Simulation summary

rev-vdW-DF2 predicts that TaNbSe₂Te₂ (P3m1) has an average volume per atom of 24.6 Å3/atom. PET-OMat-S (machine-learned potential) gives CoIrNi₂Cu₄ (Pc) (superlattice with a 2 + 2 repeat) an incompressibility of 173 GPa. revPBE predicts that cristobalite-like GeSe2 (I-42d) has a conduction-band effective mass of 0.61 mₑ. GGA-PBEsol predicts that Sr₂SeSO₆ (P1̄) (superlattice with a 2 + 2 repeat) has a hole effective mass (harmonic mean over directions) of 2.573 mₑ. rev-vdW-DF2 predicts that a freestanding sheet of PbBr₂ has a formation energy per atom of -1.08 eV per atom. In experiments on Fe0.25Co0.25Ni0.25Pt0.25 (alloy, Fm-3m), the saturation moment per atom is 1.464 μB (magnetization isotherm at 50 K). DFT-LDA predicts that FeCoPtNi (Pmmm) has a magnetic moment per atom of 1.39 Bohr magnetons per atom. GGA-PBE gives Sc2TaNbO8 (Cmmm) (1 + 1 superlattice) a hole effective mass (harmonic mean over directions) of 2.218 mₑ. PET-OMAD-S (machine-learned potential) predicts that In₃PSb₂ (P3m1) has an incompressibility of 46 GPa. GFN1-xTB (tight binding) predicts that Ga₂AsP (P4̄m2) (superlattice with a 4 + 4 repeat) has an average volume per atom of 23.2 Å3/atom. DFT-LDA gives a sheet of SbNbC2 (two layers, turned 180°, Sb over Sb) (remark: doubtful) an electron affinity χ of 5.65 eV. r2SCAN+rVV10 gives VMoSSeTe₂ (P3m1) (superlattice with a 2 + 2 repeat) (remark: doubtful: it includes the strain energy of another functional's geometry) a formation energy per atom of -0.60 eV per atom. When Ag2F (P-3m1) is measured, the formation enthalpy is -210.7 kJ/mol (anti-CdI2 type, 298 K). GGA-PBEsol gives silver subfluoride (Ag₂F) (P3̄m1) a formation energy per atom of -0.68 eV per atom. SevenNet-l3i5 (machine-learned potential) gives ZrWN₂ (P3̄m1) (superlattice with a 1 + 1 repeat) a formation energy per atom of -0.73 eV per atom. DFT-LDA gives PtPdSi (I4̄m2) an average DOS within approximately ±0.4 eV of the Fermi level of 0.407 states/eV per atom. vdW-DF-cx predicts that a freestanding sheet of GaS (two monolayers stacked with a 180° twist, sulfur over hollow sites) has an ionization energy of 6.04 eV. HSEsol predicts that a freestanding sheet of InGaSe₂ (two monolayers stacked with a 180° twist, selenium over hollow sites) (remark: doubtful) has an ionization energy of 6.18 eV. r²SCAN predicts that WTeO6 (R-3) (1 + 1 superlattice) (remark: doubtful: it includes the strain energy of another functional's geometry) has a formation energy per atom of -1.60 eV per atom. LAK predicts that TiPtGe₂ (Pmn2₁) has a calculated bandgap of 0.00 eV. In the lab, WO3 (P21/c) shows a formation enthalpy of -841 kJ/mol, or -2.179 eV/atom (298 K). GGA-PBEsol predicts that WO₃ (R3̄c) has a formation energy per atom of -2.18 eV per atom. GGA-PBE gives CoIrAl₂ (P4/mmm) (remark: doubtful) a maximum local spin moment of 0.096 Bohr magnetons. LAK gives Ni₂SnBi (P3̄m1) (superlattice with a 4 + 4 repeat) an average DOS within approximately ±0.4 eV of the Fermi level of 0.517 states/eV per atom. rev-vdW-DF2 gives a sheet of TiSSe (remark: doubtful) a work function Φ of 5.58 eV. GGA-PBE gives HfTiZr₂N₄ (P2/m) (superlattice with a 2 + 2 repeat) an average DOS within approximately ±0.4 eV of the Fermi level of 0.362 states/eV per atom. GGA-PBE gives Cd₂ZnS₂Te (Imm2) a cell parameter a of 4.214 Å, a b lattice parameter of 4.280 Å, a unit-cell parameter c of 18.03 Å, a theoretical density of 4.921 g/cm3, a mean nearest-neighbour distance of 2.543 Å and an average distance d_avg from S to the 4 nearest atoms of 2.546 Å.